When ordered Mg0.5Zn0.5In2O4 [F-43m] is calculated with DFT-r2SCAN, the theoretical band gap is 2.02 eV.
We ran HSE06@PBE on ordered In0.125Ga0.875Se0.5S0.5 [Cm] (uniaxially strained by -1% along [010]) and found that its theoretical band gap is 1.93 eV.
When Ta3SbN4O4 [Cm] is calculated with HSE06@PBE, the theoretical band gap is 3.59 eV.
When CdZnSi2S6 [R3] (+3.38% shear strain between [11-20] and [1-100]) is calculated with HSE06@PBE, the theoretical band gap is 2.31 eV.
When a sheet of VZrSe4 is calculated with DFT-HSE06, the theoretical band gap is 0.00 eV.
We ran DFT (LDA) on CdCl2-type NiCl2 (under biaxial strain of -1% in the (0001) plane) and found that its theoretical band gap is 0.57 eV. When unstrained NiCl2 (R-3m) is measured, the band gap is 4.7 eV (single crystal, 100 K, photoconductivity).
When ordered Si0.5Ge0.5 [Pmma] is calculated with DFT-PBEsol, the theoretical band gap is 0.26 eV. Measurements on Si0.5Ge0.5 (alloy, amorphous) find an optical gap of 1.43 eV (film, hydrogenated a-Si,Ge:H, about 50 at.% Ge, magnetron sputtered, Tauc plot).
When Ga2YLaO6 [P4/mmm] (at p = 6 GPa) is calculated with HSE06@PBE, the theoretical band gap is 4.80 eV.
We ran DFT-HSE06 on cubic SnCaO3 and found that its theoretical band gap is 3.48 eV. In experiments on SnCaO3 (Pnma), the band gap is 4.4 eV (powder, diffuse reflectance).
When IrCoAl2 [P4/mmm] (-2% uniaxial strain along [110]) is calculated with DFT-PBEsol, the theoretical band gap is 0.00 eV.
When ReWS2Se2 [Pm] (under biaxial strain of +1.5% in the (001) plane) is calculated with DFT-r2SCAN, the theoretical band gap is 0.00 eV.
We ran HSE06@PBE on ordered H2Mg0.5Zn0.5O2 [C2/m] (uniaxially strained by +1.5% along [010]) and found that its theoretical band gap is 4.98 eV.
We ran PBE+rVV10L on HfTiV2O8 [Imm2] (+0.8% biaxial strain in the (001) plane) and found that its theoretical band gap is 0.00 eV.
We ran HSE06@PBE on HfGeZr2O8 [P1] (uniaxially strained by -0.75% along [100]) and found that its theoretical band gap is 5.86 eV.
When TaPtS4 [C2/m] (at 1 GPa) is calculated with r²SCAN+rVV10, the theoretical band gap is 0.00 eV.
When HfSi3C4 [P3m1] (at p = 1.5 GPa) is calculated with DFT-PBE, the theoretical band gap is 0.94 eV.
When Rb4PBr [P-6m2] is calculated with DFT-PBEsol, the theoretical band gap is 0.00 eV.
We ran DFT-r2SCAN on Ag4PbSb2 [R-3m] and found that its theoretical band gap is 0.00 eV.
When TaTiCa2O6 [I4/m] is calculated with DFT-PBEsol, the theoretical band gap is 0.00 eV.
When Al3AsSb2 [Imm2] (under biaxial strain of +0.8% in the (001) plane) is calculated with HSE06@PBE, the theoretical band gap is 1.58 eV.
When a 2D slab of GeTe is calculated with DFT-HSE06, the theoretical band gap is 0.51 eV.
When Li3As [P63/mmc] (on the lattice of Li3P) is calculated with B3PW91, the theoretical band gap is 1.68 eV.
We ran PBEsol+D3(BJ) on InGaAlP3 [Cm] and found that its theoretical band gap is 1.42 eV.
We ran DFT-PBE on Al2Ga [C2/c] and found that its theoretical band gap is 0.00 eV.